{"formula": "tetragonal LiInO2", "sg": "I41/amd, No. 141", "xc": "PBE", "unit-cell edge length a [Å]": 4.375, "unit-cell edge length c [Å]": 9.517, "experiment": "a = 4.312, c = 9.342 Å (single crystal, diffraction)"}
{"formula": "triclinic Si2GeN4", "sg": "P1, No. 1", "xc": "HSE06@PBE", "theoretical widest band gap in the vicinity of the Fermi level [eV]": 5.035, "theoretical energy gap between occupied and unoccupied states [eV]": 5.035}
{"formula": "Th2S3-type Ti2O3(0 0 1) surface", "case": "t_film = 12.3 Å", "xc": "MACE-MPA-0 (machine-learned potential)", "E_surf [J m-2]": 1.47}
{"formula": "C14 Mg2Y(10-10) surface", "sg": "P63/mmc, No. 194", "case": "t_film = 15.6 Å", "xc": "PBEsol", "electron work function [eV]": 3.39}
{"formula": "trigonal RuFeCl6", "sg": "P-31m, No. 162", "case": "neutral interstitial Fe, 24 atoms per supercell, pure elements as reference", "xc": "rev-vdW-DF2", "formation energy E_f [eV]": -0.04}
{"formula": "HfZrTi2O8", "sg": "P-4m2", "xc": "PBE", "D_calc [g/cc]": 6.335, "mean distance to the closest neighbouring atom [Å]": 1.988, "unit-cell edge length a [Å]": 3.509, "unit-cell edge length c [Å]": 10.51, "average bond length from Zr to its 4 closest atoms [Å]": 2.019, "average bond length from Ti to its 4 closest atoms [Å]": 1.962}
{"formula": "Si3SnC2", "sg": "P321", "xc": "r2SCAN", "E_f [eV/atom]": 0.31}
{"formula": "InAs", "case": "(110) film, about 9 Å thick, with Sb for the outermost As", "xc": "PBEsol", "ionization potential (IP) [eV]": 4.47}
{"formula": "orthorhombic Pb2HfTiO6", "sg": "Pmm2, No. 25", "case": "neutral interstitial Pb, 30 atoms per supercell, pure elements as reference", "xc": "r2SCAN", "remark": "doubtful: it includes the strain energy of another functional's geometry", "formation energy E_f [eV]": 7.36}
{"formula": "monoclinic MgZn2S3(0 1 0) surface", "sg": "Cm, No. 8", "case": "t_film = 17.2 Å", "xc": "LDA", "mean distance to the closest neighbouring atom [Å]": 2.291, "z_max − z_min of the slab's atomic positions [Å]": 15.57, "shortest interatomic contact [Å]": 2.218}
{"formula": "monoclinic Sc5InN6", "sg": "C2/m, No. 12", "xc": "PBEsol", "volume [Å³/atom]": 11.4}
{"formula": "rhombohedral CdGeBr6", "sg": "R3, No. 146", "xc": "SevenNet-0+D3(BJ) (machine-learned potential)", "volume [Å³/atom]": 30.7}